Simulation summary

tetragonal CrPt (P4/mmm); PET-OMat-S (machine-learned potential); volume 13.5 Å³/atom
Cu3AsS4 (Fmm2); LDA; volume 17.7 Å³/atom; vs expt.: Cu3AsS4 (Pmn21): volume = 18.46 Å³/atom (diffraction)
cubic ZrMnIrGe (F-43m); MS2; formation energy -0.51 eV/atom
CaCu6Ga2 (P4/mmm); rMS-RPBEl; density of states within about 0.2 eV of the Fermi level 0.351 states/eV per atom
orthorhombic Zr2Ga3 (Cmcm); r²SCAN; density 7.085 g/cm³; mean distance to the nearest neighbour 2.578 Å; lattice constant a 3.757 Å; lattice constant b 24.62 Å; lattice constant c 3.969 Å; mean distance from the Ga site to its first shell of neighbours 2.387 Å
trigonal SrNb2O6 (strontium metaniobate) (P-31m); r²SCAN; formation energy -3.15 eV/atom
cubic Cu3IrIn8 (Pm-3m), at p = 4.5 GPa; r²SCAN; calculated band gap 0.00 eV
triclinic Fe2P2N3Br3 (P1); PBEsol+SOC; largest spin moment on one atom 3.153 μB; largest orbital moment on one atom, in size 0.039 μB
rhombohedral KTcBr6 (R-3); r²SCAN (remark: doubtful: a missing or small moment may come from starting with too little spin, or none); density of states within about 0.2 eV of the Fermi level 1.367 states/eV per atom
triclinic CuFeCl3I (P1); HSE (remark: not the ground state); net magnetic moment 0.83 μB/atom
Be2Ge2P3Bi (C2); r²SCAN; volume 19.7 Å³/atom
tetragonal MoCo5Si4 (P4/mmm), lattice parameters set to MoRu5Si4 values; MS-B86bl; net magnetic moment 0.43 μB/atom
monoclinic PdNb2Te6 (C2/m), -1.5% [010] uniaxial strain; vdW-DF-cx; calculated band gap 0.00 eV
Fe5Pb2Ge (I4/mmm); PBEsol+DMFT; largest lasting moment of a d shell in the paramagnet 2.471 μB; largest instantaneous moment of a d shell 2.678 μB; mass enhancement of the quasiparticles 3.116
orthorhombic BaAg2ZnPb (Imm2); GGA-PBEsol; bulk modulus 53 GPa
L12 LaPd3 (Pm-3m); LDA; density of states within about 0.2 eV of the Fermi level 0.231 states/eV per atom; mean Fermi velocity 7.628 10⁵ m/s
monoclinic Y2GaAlN4 (C2/m), +0.5% [010] uniaxial strain; HSE; longest distance from N to its first shell of neighbours 2.352 Å; mean transverse strain -0.180 %
tetragonal Na2NiCl5 (I4mm); GGA-PBEsol (remark: doubtful: it relaxed to a cell whose proportions differ from the given one's by over 8%); formation energy -1.13 eV/atom
orthorhombic B3N2P (Fmm2), at p = 3 GPa; PET-OMat-S+D3(BJ) (machine-learned potential); volume 10.3 Å³/atom
rhombohedral TiNbMo2O6 (R3); PET-OMat-S (machine-learned potential) (remark: doubtful: it relaxed to a cell whose proportions differ from the given one's by over 8%); lowest optical phonon at the zone centre (negative if imaginary) 138.1 cm⁻¹
tetragonal BaMn2PSb (I4mm), nonmagnetic calculation; GGA-PBEsol; lattice constant a 3.742 Å; lattice constant c 14.28 Å; density 6.645 g/cm³; mean distance to the nearest neighbour 2.490 Å
monoclinic Zr2CoGe2 (C2/m), at p = 20 GPa; r²SCAN; density of states within about 0.2 eV of the Fermi level 0.496 states/eV per atom
monoclinic TlInS (C2/m); PET-MAD-S 1.6 (machine-learned potential); lowest optical phonon at the zone centre (negative if imaginary) 29.94 cm⁻¹
cubic double perovskite Sr2CrNbO6, nonmagnetic calculation; GGA-PBEsol; volume 11.8 Å³/atom